DFT results

formula & space group & case & method & remark & result & experiment \\
\hline
NiCuF₆ & R-3 & - & GGA-PBEsol & - & transverse wave speed cT in a polycrystalline solid 2.766 km s⁻¹; Debye temperature from elastic constants 408.2 K & - \\
ordered GeSb₂S₀.₅Te₃.₅ & Cm & neutral vacant Te site (site 4 of 7), simulation box of 42 atoms & r2SCAN+rVV10 & - & average outward movement of the atoms coordinating the defect site -0.111 Å; maximum host-atom displacement Δr_max 0.271 Å & - \\
UAsS & P4/nmm & neutral H interstitial, vs. pure elements, 24 atoms/cell & SevenNet-0 (machine-learned potential) & - & E_f 0.23 eV & - \\
Sr2OsO6 & P-3 & Na substituting for Sr, 1 in 6 & WC & - & calculated largest eigenvalue gap in the neighborhood of the Fermi level 0.695 eV; calculated E_LUMO − E_HOMO 0.000 eV & - \\
Zr4AuAg & P4/mmm & (110) surface, 9.2 Å film & MS-B86bl & - & calculated bandgap energy 0.00 eV & - \\
HfZr₂Cu & P4/mmm & - & GGA-PBEsol & - & Debye temperature from elastic constants 287.8 K & - \\
InGa₃NAs₃ & Pm & neutral vacant In site, simulation box of 32 atoms & HSEsol & - & electronic DOS in a window of about ±0.4 eV centered on the Fermi energy 0.206 states/eV per atom & - \\
AgGeAsO₅ & C2/c & neutral vacant As site, simulation box of 32 atoms & r²SCAN & - & average outward movement of the atoms coordinating the defect site 0.128 Å; maximum host-atom displacement Δr_max 1.380 Å & - \\
NaBi₃O₄Br₂ & Amm2 & (110) slab, 5.9 Å thick film & GGA-PBEsol & - & calculated bandgap energy 2.25 eV & - \\
La₃RhAl₃Sn₂ & P-62m & (10-10) slab, 12.9 Å thick film & r2SCAN+SOC & doubtful: it includes the strain energy of another functional's geometry & E_surf 0.86 J/m² & - \\
TiPt₂Ga & Pmmn & Ge-on-Ga substitution, substituted fraction x = 1/8 & SevenNet-l3i5 (machine-learned potential) & - & substitutional energy 0.51 eV & - \\
Al6PAs5 & Cm & (010) surface, 6.0 Å film & HSE & - & ionisation energy 5.89 eV & - \\
La₂Au₃Cu & Pmm2 & Pt-on-Au substitution (next to 3 Au), substituted fraction x = 1/12 & r²SCAN & - & lattice parameter along the a axis 3.812 Å; cell parameter along the b axis 4.562 Å; lattice parameter c 8.079 Å; mean dopant–neighbour distance over the 3 closest atoms 2.772 Å; change in cell volume per atom -0.456 % & - \\
Fe3PtNi8 & P2/m & - & r²SCAN & - & lattice parameter along the a axis 5.052 Å; cell parameter along the b axis 3.557 Å; lattice parameter c 7.974 Å & - \\
rock-salt YbP & - & neutral vacant P site, simulation box of 32 atoms & r²SCAN & - & average outward movement of the atoms coordinating the defect site 0.125 Å; maximum host-atom displacement Δr_max 0.125 Å & - \\
MgAlB₄ & P6/mmm & Tl-on-Al substitution, substituted fraction x = 1/4 & revTPSS & - & substitutional energy 5.09 eV & - \\
ZnO & R3m & neutral vacant Zn site (site 3 of 3), simulation box of 24 atoms & DSH & - & calculated E_LUMO − E_HOMO 1.407 eV; total spin magnetic moment of the cell 2 μ_B; maximum local spin moment 0.642 μ_B & - \\
Cu₂SnCl₆ & R3 & O-on-Cl substitution (site 2 of 2), substituted fraction x = 1/24 & optPBE-vdW & - & substitutional energy 0.65 eV & - \\
KAg₂PSe₄ & I-42m & - & GGA-PBEsol & doubtful: the gap is so narrow that the bands may be inverted & hole effective mass (harmonic mean over directions) 0.455 m_0 & - \\
HfNbMn₂ & P4/mmm & (110) slab, 8.7 Å thick film & HSE & doubtful & vacuum work function 4.26 eV & - \\
NiGeO₃ & R-3 & (11-20) slab, 4.9 Å thick film & HSE03 & - & calculated bandgap energy 2.87 eV & - \\
Sr2Pd4As3 & I-4m2 & - & HSE & - & calculated bandgap energy 0.00 eV & - \\
Y₄AgIn & P4/mmm & Cu-on-Ag substitution, substituted fraction x = 1/4 & GGA-PBEsol & - & electronic DOS in a window of about ±0.4 eV centered on the Fermi energy 1.182 states/eV per atom & - \\
DyCo₂Si₂ & I4/mmm & - & GGA-PBEsol & - & lattice parameter along the a axis 3.828 Å; lattice parameter c 9.639 Å & a = 3.936, c = 9.75 Å (diffraction) \\
Ti₂NbC₂N & I4mm & - & GGA-PBEsol & - & lowest ω_opt(Γ) (< 0 if imaginary) 210.5 cm^-1 & - \\
CsRbAuP & Ama2 & neutral native Cs interstitial, simulation box of 32 atoms & GGA-PBEsol & - & calculated largest eigenvalue gap in the neighborhood of the Fermi level 0.908 eV; calculated E_LUMO − E_HOMO 0.000 eV & - \\
Ba₂NiSbO₆ & Fm-3m & - & SCAN & - & cell volume per atom 12.8 A^3/atom & - \\
CoNi₃Al₄ & P4/mmm & - & r²SCAN & - & electronic DOS in a window of about ±0.4 eV centered on the Fermi energy 0.379 states/eV per atom; spin polarisation in the vicinity of the Fermi level -1.44 %; maximum local spin moment 1.040 μ_B & - \\
SrRhZnIn & R3m & (11-20) surface, 4.4 Å film & optPBE-vdW & doubtful: it includes the strain energy of another functional's geometry & E_surf 0.76 J/m² & - \\
Al₂SbBi & I-42d & (110) slab, 17.7 Å thick film & HSE & - & ionisation energy 4.91 eV & - \\
SrSnS₃ & R-3 & - & HSEsol & - & calculated bandgap energy 2.41 eV & - \\
LaInPo₂ & Amm2 & (010) slab, 8.9 Å thick film & HSE & - & E_surf 0.50 J/m² & - \\